First-principles data

| Formula | Symmetry | System | lab value | Functional | Remark | Mean atomic volume [Å3/atom] |
|---|---|---|---|---|---|---|
| B2 O6 Pb1 Sr1 | R-3, no. 148 | (0001) biaxial strain, ε = -1.5% | - | GGA-PBEsol | - | 12.4 |
| In1 Mg1 N1 | P4/nmm, no. 129 | - | - | LDA | - | 15.3 |
| VSe | P63/mmc | +0.8% uniaxial strain along [1-100] | unstrained VSe (P63/mmc): volume 16.59 Å³/atom (diffraction) | SevenNet-l3i5 (machine-learned potential) | not the ground state | 17.8 |
| Hf1 N3 Ti1 Zr1 | P2_1/m, no. 11 | - | - | PET-MAD-S 1.6 (machine-learned potential) | - | 11.1 |